Q: What does r²SCAN+rVV10 give for SrBiO2Cl [P4/mmm]?
A: The mean atomic volume is 20 A^3/atom.

Q: What does PBE give for NbNa3Se4 [P-43m]?
A: The ΔEf is -1.0 eV atom⁻¹.

Task: estimate the r2SCAN result for MnBO3 [R-3] (remark: the magnetic order is undecided).
Answer: max. atomic moment 4.16 μB, saturation magnetic polarisation Js 0.26 T and min(E_non-FM) − EFM -2 meV per magnetic atom

Task: estimate the r²SCAN+rVV10 result for Fe(OH)Cl [Pc].
Answer: net magnetic moment μ 0.0 Bohr magnetons per atom

Task: estimate the HSE06 result for CuK2As [Cmcm].
Answer: calculated min. direct gap 1.92 eV, ρ 3.16 g/cm³ and decomposition energy ΔEd (compound minus competing phases) -25 meV per atom

Q: What does r2SCAN give for V3Cr2TlS8 [Cm]?
A: The mean atomic volume is 18 A^3/atom.

Q: What does PBE give for Ni4P [Cmcm]?
A: The net magnetic moment μ is 0.0 Bohr magnetons per atom.

Task: estimate the r2SCAN result for Nb3Cr2Na5O10 [R3m].
Answer: ΔEf -2.4 eV atom⁻¹

Task: estimate the r²SCAN+U result for CoSr2Si2O7 [P-421m].
Answer: net magnetic moment μ 0.0 Bohr magnetons per atom
In experiments on CoSr2Si2O7 (P-421m), the saturation moment per atom is 0.2917 μB (single crystal, in a saturating field, 2 K, high-field magnetization up to 32 T).

Task: estimate the r2SCAN result for Ir2BeSi [P4/mmm].
Answer: ρ 14.76 g/cm³, cohesive energy 6.30 eV atom⁻¹ and Fermi-level density of states 0.303 per eV per atom

Task: estimate the PBE result for Li12Si3B2 [R-3m].
Answer: mean atomic volume 14 A^3/atom

Q: What does r²SCAN+U give for V2CrO4 [P4122]?
A: The max. atomic moment is 2.43 μB, the saturation magnetic polarisation Js is 0.00 T and the min(E_non-FM) − EFM is -70 meV per magnetic atom.

Task: estimate the r2SCAN result for GaNiCo2 [P4/mmm].
Answer: max. atomic moment 1.83 μB, saturation magnetic polarisation Js 0.00 T, absolute DOS spin polarization at EF 0.0 % and min(E_non-FM) − EFM -12 meV per magnetic atom

Task: estimate the r2SCAN result for LaCrOS2 [Pnma].
Answer: calculated min. direct gap 1.62 eV

Task: estimate the a study of an altermagnet's splitting in HSE06 (with r²SCAN+U's k-mesh correction) result for Fe2O5As [I41md].
Answer: mean AM spin splitting at the HSE06 level 0.163 eV

Task: estimate the r2SCAN result for PbRh3B [Pm-3m].
Answer: net magnetic moment μ 0.0 Bohr magnetons per atom

Task: estimate the r2SCAN result for AlBaBO4 [R3].
Answer: rigidity modulus 54.6 GPa and E-modulus 140 GPa

Task: estimate the PBE result for 1T-tantalum diselenide [P-3m1].
Answer: ρ 7.70 g/cm³, decomposition energy ΔEd (compound minus competing phases) 21 meV per atom, cohesive energy 5.26 eV atom⁻¹ and Fermi-level density of states 0.58 per eV per atom
In the lab, it shows a density of 8.569 g/cm³ (1T).

Q: What does PBEsol+DMFT at 600 K with a fixed double counting, paramagnetic give for Fe5B2 [Cmmm] (double counting: fixed, kelvin: 600)?
A: The charge gap of the paramagnetic DMFT solution is 0.0 eV, the DMFT persistent local moment is 2.0 μB and the instantaneous on-site magnetic moment m_inst (DMFT) is 2.47 μB.

Q: What does r2SCAN give for ordered Ba0.25Ca0.75Se [Pm-3m]?
A: The net magnetic moment μ is 0.0 Bohr magnetons per atom.

Task: estimate the r²SCAN+rVV10 result for KCu2(SO4)2(OH)·H2O [Cm].
Answer: ρ 3.51 g/cm³, decomposition energy ΔEd (compound minus competing phases) -18 meV per atom and cohesive energy 4.22 eV atom⁻¹

Task: estimate the r2SCAN result for NiY2Ge6 [Amm2].
Answer: net magnetic moment μ 0.0 Bohr magnetons per atom

Q: What does HSEsol give for zincblende copper(I) bromide?
A: The net magnetic moment μ is 0.0 Bohr magnetons per atom.

Task: estimate the r²SCANh result for FeCrO7P [P1].
Answer: net magnetic moment μ 0.0 Bohr magnetons per atom

Q: What does r2SCAN give for Fe5O8 [C2/m]?
A: The ΔEf is -1.6 eV atom⁻¹.

Q: What does r2SCAN give for orthorhombic potassium sulfate?
A: The ρ is 2.69 g/cm³, the decomposition energy ΔEd (compound minus competing phases) is -201 meV per atom and the cohesive energy is 4.34 eV atom⁻¹.
Experimentally, it has a density of 2.662 g/cm³ (specific gravity).

Task: estimate the r²SCAN+rVV10 result for BiCs2SbO4 [C2].
Answer: rigidity modulus 14 GPa and E-modulus 35 GPa

Q: What does r²SCAN+rVV10 give for Y3Pt2P2 [R-3m]?
A: The ρ is 7.57 g/cm³, the decomposition energy ΔEd (compound minus competing phases) is 305 meV per atom, the cohesive energy is 5.91 eV atom⁻¹ and the Fermi-level density of states is 0.26 per eV per atom.

Task: estimate the r²SCAN+rVV10 result for NbBeF6 [C2/m].
Answer: ρ 3.47 g/cm³, decomposition energy ΔEd (compound minus competing phases) 56 meV per atom and cohesive energy 5.31 eV atom⁻¹

Q: What does r2SCAN give for AlZr2Hf [P4/mmm]?
A: The ΔEf is -0.3 eV atom⁻¹.

Task: estimate the r2SCAN result for V2CeO7 [Cmc21].
Answer: ΔEf -2.8 eV atom⁻¹

Q: What does r²SCAN+U give for dysprosium manganite [Pnma] (remark: 4f levels left out)?
A: The calculated energy band gap is 0.5 eV.